Computed values

Ba$_2$B$_6$O$_9$(OH)$_4$ in P2$_1$, no. 4 | HSEsol | a-axis length: 6.766 Å | b: 8.649 Å | unit cell dimension c: 8.402 Å | angle β between lattice vectors a and c: 100.81 °
NiSO$_4$ in Cmcm, no. 63 | r2SCAN+D3 | a-axis length: 5.157 Å | b: 7.812 Å | unit cell dimension c: 6.248 Å; vs lab value: a = 5.155, b = 7.842, c = 6.338 Å (diffraction, on the paper's own axes)
scandium silicide (Sc$_5$Si$_3$) in P6$_3$/mcm, no. 193 | r2SCAN | a-axis length: 7.890 Å | unit cell dimension c: 5.839 Å; vs lab value: a = 7.861, c = 5.812 Å (cell quoted from ICSD entry 23932)
vacancy-ordered double perovskite Rb$_2$TeBr$_6$ in Fm$\bar{3}$m, no. 225 | vdW-DF3-opt2 | a-axis length: 10.674 Å; vs lab value: a = 10.713 Å (X-ray diffraction)
WAl$_4$ intermetallic in Cm, no. 8 | RPBE | a-axis length: 5.309 Å | b: 17.924 Å | unit cell dimension c: 5.273 Å | angle β between lattice vectors a and c: 100.00 °
WOCl$_4$ in I4, no. 79 | PBEsol | a-axis length: 8.824 Å | unit cell dimension c: 3.881 Å; vs lab value: a = 8.48, c = 3.995 Å (crystal structure determination)
Pb4Ga4GeS12 in P-421c | vdW-DF3-opt2 | a-axis length: 12.746 Å | unit cell dimension c: 6.066 Å; vs lab value: a = 12.673, c = 6.128 Å (293 K, diffraction)
ZnAs2 in P21/c | B3LYP | a-axis length: 9.478 Å | b: 7.857 Å | unit cell dimension c: 8.204 Å | angle β between lattice vectors a and c: 102.52 °; vs lab value: a = 9.287, b = 7.691, c = 8.01 Å (X-ray diffraction, on the paper's own axes)